First-principles data

Within PBE, hexagonal NiPd (space group P-6m2) (3/3 superlattice) is found to have an atomic volume of 13.4 Å^3/atom.
Within r2SCAN, trigonal ordered Na0.5Li0.5AlS2 (space group P3m1) (1/1 superlattice) is found to have an atomic volume of 21.6 Å^3/atom.
trigonal ordered WS1.5Se0.5 (space group P3m1) was studied in GFN1-xTB (tight binding), where its atomic volume equals 17.4 Å^3/atom.
Within PBE, tetragonal Ba2Cd2BiAsF2 (space group P4mm) (1/1 superlattice) is found to have an atomic volume of 25.8 Å^3/atom.
Within MACE-MPA-0+D3(BJ) (machine-learned potential), CaBrCl (space group P21212) (2 + 2 superlattice) is found to have an atomic volume of 29.7 Å^3/atom.
Within PET-OMAD-S (machine-learned potential), tetragonal ordered Mg0.5Cd0.5S (space group I-42d) is found to have an atomic volume of 23.6 Å^3/atom.
orthorhombic AgPt (space group Pmmn) (2/2 superlattice) was studied in PET-OMAD-S (machine-learned potential), where its atomic volume equals 15.7 Å^3/atom.
2H-WSe2 (space group P6_3/mmc) was studied in PET-OMat-S+D3(BJ) (machine-learned potential), where its atomic volume equals 20.0 Å^3/atom. Measurements on WSe2 (P63/mmc) find a volume of 20.26 Å³/atom (diffraction).